According to LDA, Fe7Pd (space group Cmmm) has a magnetic moment of 2.15 μB/atom. According to PBE+D3(BJ), VBiS₄ (space group #187) (uniaxial strain ε = +0.8% along [11-20]) has a magnetic moment of 0.14 μB/atom. In the lab, Ni0.75Pd0.25 (alloy, Fm-3m) at ambient pressure shows a saturation moment per atom of 0.59 μB. According to PBEsol, Ni3Pd (space group Fm-3m) (at 5 GPa) has a magnetic moment of 0.47 μB/atom. Experiment gives RuBaO3 (Pm-3m) a saturation moment per atom of 0.16 μB (3C cubic perovskite). At the PBEsol level, cubic perovskite RuBaO₃ (remark: doubtful) shows a magnetic moment of 0.22 μB/atom. According to PBE+U, TlFeLaO₄ (space group #67) has a magnetic moment of 0.00 μB/atom. At the LAK level, MnPt₂Ni₃ (space group #123) shows a magnetic moment of 1.17 μB/atom. According to PBE+U, Fe₂Ca₃O₅ (space group #71) has a magnetic moment of 0.00 μB/atom. According to PBE+U, GaRu₂Gd₃ (space group #227) has a magnetic moment of 3.66 μB/atom. At the PBE level, Cu₄Mn₄SrAs₄ (space group #87) shows a magnetic moment of 0.00 μB/atom. At the r²SCAN+rVV10 level, V₂S₃Te (space group #156) shows a magnetic moment of 0.30 μB/atom. At the r2SCAN level, NiPtCoFe₃ (space group #99) shows a magnetic moment of 2.03 μB/atom. At the r2SCAN level, TaMn₃Li₂O₈ (space group #166) shows a magnetic moment of 0.00 μB/atom. According to PBE+U, Rh₂FeO₄ (space group #141) has a magnetic moment of 0.57 μB/atom. According to PBE, Pd₃Co₃FeMn (space group #47) has a magnetic moment of 1.43 μB/atom. According to PBE+U, Cd₆Gd₂Si₃ (space group #189) has a magnetic moment of 0.00 μB/atom. At the PBEsol level, V₂NbHfO₈ (space group #12) (ferromagnetic) shows a magnetic moment of 0.25 μB/atom. At the PBEsol level, MnSe (space group I-4m2) (on the lattice of MnS) shows a magnetic moment of 0.00 μB/atom. At the LDA level, 1T-VTe2 (space group P-3m1) shows a magnetic moment of 0.00 μB/atom. According to PBEsol, Ni₃Pt₂Co₃ (space group #6) (uniaxial strain ε = +4.5% along [010]) has a magnetic moment of 0.97 μB/atom. According to PBEsol, NbMnC₂ (space group #38) has a magnetic moment of 0.22 μB/atom. According to optB88-vdW, FeC2N2S2 (space group P-1) has a magnetic moment of 0.00 μB/atom. At the PBE level, MnFeCo (space group I4mm) (-1% uniaxial strain along [100]) shows a magnetic moment of 2.05 μB/atom. According to PBE, double perovskite OsLiBa₂O₆ has a magnetic moment of 0.05 μB/atom. According to TPSS, Co₂RhRu (space group #8) has a magnetic moment of 0.83 μB/atom. As measured, Co (P63/mmc) has a saturation moment per atom of 1.72 μB (from saturation magnetisation). According to PBE, hcp Co has a magnetic moment of 1.57 μB/atom. According to LDA, cubic CrKF₃ has a magnetic moment of 0.80 μB/atom. According to r2SCAN, AlMnSr₂F₉ (space group #4) has a magnetic moment of 0.39 μB/atom. At the PBE level, NaMnSb4 (space group Pnma) shows a magnetic moment of 0.47 μB/atom. In experiments on unstrained MnCo2Si (L2_1 Heusler, Fm-3m), the saturation moment per atom is 1.25 μB. According to PBE, Heusler MnCo₂Si (space group #225) (applied [110]–[001] shear of +4.5%) has a magnetic moment of 1.25 μB/atom. At the PBEsol level, Ti₂TaHfO₈ (space group #47) (-0.5% equibiaxial strain in (001)) shows a magnetic moment of 0.05 μB/atom. According to AM05, Pt₃Co₃FeMn (space group #99) has a magnetic moment of 1.39 μB/atom. According to PBEsol, Fe₄TiCa (space group #216) (remark: doubtful) has a magnetic moment of 0.87 μB/atom.